DFT results

Q: What does HSEsol give for rhombohedral ordered Sc₀.₂Al₀.₈N (No. 160)?
A: The calculated E_g (direct) is 2.85 eV, the D_calc is 3.49 g/cc and the energy relative to the most stable decomposition products is 88 meV per atom.
In the lab, Sc0.2Al0.8N (alloy, P63mc) shows a band gap of 5.0 eV (film, absorption edge from spectroscopic ellipsometry).

Q: What does HSE give for monoclinic CaScGaSiO₆ (No. 14)?
A: The calculated E_g (direct) is 6.33 eV and the calculated band gap including spin-orbit coupling is 6.33 eV.

Q: What does HSE give for tetragonal silver(II) fluoride (AgF₂) (No. 140)?
A: The calculated E_g (direct) is 1.08 eV and the calculated band gap including spin-orbit coupling is 0.93 eV.
In experiments on AgF2 (alpha-AgF2, Pbca), the band gap is 2.2 eV (ceramic, spectroscopic ellipsometry).

Q: What does HSE give for trigonal sodium lutetium fluoride (NaLuF₄) (No. 143)?
A: The calculated E_g (direct) is 9.80 eV.

Q: What does HSE give for wurtzite mercury sulfide?
A: The calculated E_g (direct) is 0.46 eV and the calculated band gap including spin-orbit coupling is 0.43 eV.
Measurements on HgS (P3121) find a band gap of 2.0 eV (red form). Measurements on HgS (P3221) find a band gap of 2.0 eV.

Task: estimate the HSE result for triclinic NaCoTiO₄ (No. 2).
Answer: calculated E_g (direct) 4.22 eV

Q: What does HSE give for SrAcAlTiO6 (F-43m)?
A: The calculated E_g (direct) is 4.58 eV, the calculated band gap including spin-orbit coupling is 4.56 eV, the D_calc is 6.96 g/cc and the energy relative to the most stable decomposition products is -1 meV per atom.

Q: What does HSE give for tetragonal beryllium silicon nitride (BeSiN₂) (No. 122)?
A: The calculated E_g (direct) is 6.64 eV and the D_calc is 3.15 g/cc.
In experiments on BeSiN2 (wurtzite, P63mc), the density is 3.24 g/cm³ (calculated from lattice parameters, X-ray).

Task: estimate the HSE result for orthorhombic RbTaNb₂O₈ (No. 65).
Answer: calculated E_g (direct) 3.38 eV

Q: What does HSE give for cubic Cs₄SnSe₄ (No. 218)?
A: The calculated E_g (direct) is 3.01 eV.

Task: estimate the HSE result for monoclinic trivanadium heptoxide (V₃O₇) (No. 9).
Answer: calculated E_g (direct) 2.33 eV

Task: estimate the HSE result for orthorhombic In₃AlSb₂As₂ (No. 17).
Answer: calculated E_g (direct) 0.86 eV and calculated band gap including spin-orbit coupling 0.69 eV

Task: estimate the HSE result for LiFeO2 (Fd-3m).
Answer: calculated E_g (direct) 2.81 eV, D_calc 4.34 g/cc and energy relative to the most stable decomposition products 35 meV per atom
Measurements on LiFeO2 (cubic, Fm-3m) find a density of 4.368 g/cm³ (single crystal).

Q: What does HSE give for tetragonal NaCu₂SbSe₄ (No. 121)?
A: The calculated E_g (direct) is 1.15 eV, the calculated band gap including spin-orbit coupling is 1.09 eV, the D_calc is 4.77 g/cc and the energy relative to the most stable decomposition products is 18 meV per atom.

Task: estimate the r²SCAN result for orthorhombic BeZn₅P₄ (No. 59).
Answer: calculated E_g (direct) 0.78 eV

Task: estimate the HSE result for hexagonal silica (SiO₂) (No. 191).
Answer: calculated E_g (direct) 7.13 eV
When SiO2 (P42/mnm) is measured, the optical gap is 8.75 eV (single crystal, 290 K, optical absorption threshold).

Q: What does HSE give for tetragonal LaInN₂ (No. 122)?
A: The calculated E_g (direct) is 2.19 eV and the D_calc is 6.36 g/cc.

Task: estimate the HSE result for cubic Cs₃TeF (No. 221).
Answer: calculated E_g (direct) 3.16 eV

Task: estimate the HSE result for orthorhombic In₂WO₆ (No. 19).
Answer: calculated E_g (direct) 4.21 eV and calculated band gap including spin-orbit coupling 4.18 eV

Q: What does HSE give for monoclinic K₂CaSnCl₆ (No. 14)?
A: The calculated E_g (direct) is 4.67 eV and the calculated band gap including spin-orbit coupling is 4.47 eV.

Task: estimate the r²SCAN result for orthorhombic CsLuF₄ (No. 51).
Answer: calculated E_g (direct) 6.70 eV

Task: estimate the HSE result for thortveitite-type yttrium pyrosilicate.
Answer: calculated E_g (direct) 6.62 eV, calculated band gap including spin-orbit coupling 6.62 eV, D_calc 4.01 g/cc and energy relative to the most stable decomposition products -21 meV per atom
In experiments on Y2Si2O7 (C2/m), the density is 4.05 g/cm³ (keiviite, monoclinic, thortveitite group).

Task: estimate the HSE result for tetragonal Al₂GeS (No. 122).
Answer: calculated E_g (direct) 2.13 eV, calculated band gap including spin-orbit coupling 1.76 eV, D_calc 3.00 g/cc and energy relative to the most stable decomposition products 47 meV per atom

Q: What does HSE give for orthorhombic Mg₂ScAlO₅ (No. 63)?
A: The calculated E_g (direct) is 5.92 eV.

Task: estimate the HSE result for MgTa2N3 (P63/mcm).
Answer: calculated E_g (direct) 0.16 eV

Task: estimate the HSE result for orthorhombic CuPS (No. 33).
Answer: calculated E_g (direct) 1.64 eV

Task: estimate the r²SCAN result for BaBi2S4 (C2/c).
Answer: calculated E_g (direct) 1.95 eV

Q: What does HSE give for MgCdZn3O5 (Pna21)?
A: The calculated E_g (direct) is 2.55 eV and the energy relative to the most stable decomposition products is 24 meV per atom.

Q: What does HSE give for tetragonal Rb₂Bi₂Hf₃S₁₀ (No. 84)?
A: The calculated E_g (direct) is 2.22 eV.

Task: estimate the HSE result for orthorhombic Mg₃TeSe₂ (No. 63).
Answer: calculated E_g (direct) 2.66 eV

Q: What does HSE give for Be2PoTe (P3m1)?
A: The calculated E_g (direct) is 2.77 eV.

Task: estimate the HSE result for orthorhombic ordered MgTe₀.₇₅S₀.₂₅ (No. 25).
Answer: calculated E_g (direct) 2.73 eV and calculated band gap including spin-orbit coupling 2.55 eV